PET-OMat-S (machine-learned potential) run on Au9InSn2 (P4/mmm) finished: volume = 19.5 Å³/atom
HSE06 run on Ag3P11 (Cm, monoclinic), external pressure of 4.5 GPa finished: volume = 19.2 Å³/atom [lab value: Ag3P11 (Cm) at ambient pressure: volume 20.31 Å³/atom (diffraction)]
r2SCAN+rVV10 run on TiReSe4 (P2/m, monoclinic) finished: volume = 20.8 Å³/atom
r²SCAN run on VWAl (P3m1) finished: volume = 14.7 Å³/atom
PBEsol run on CaLaY2Te4 (Cmmm) finished: volume = 29.7 Å³/atom
PBEsol run on LaBiO4 (C2/c, monoclinic), +1% axial strain in the [010] direction finished: volume = 14.7 Å³/atom
PET-OMat-S (machine-learned potential) run on Al7P2NSb4 (R3m) finished: volume = 24.3 Å³/atom
rVV10 run on C8H6O4S2W (P-1, triclinic) finished: volume = 13.2 Å³/atom [lab value: volume 13.60 Å³/atom (100 K, diffraction)]